DFT results

With LDA, we obtain for L10 FeNi a magnetic moment of 1.54 μB per atom. Experimentally, Fe0.5Ni0.5 (alloy, Fm-3m) has a saturation moment per atom of 1.69 μB (experimental value quoted from Swartzendruber et al.).

With r²SCAN, we obtain for MnOsPtGa in F-43m (remark: not the ground state) a magnetic moment of 1.02 μB per atom.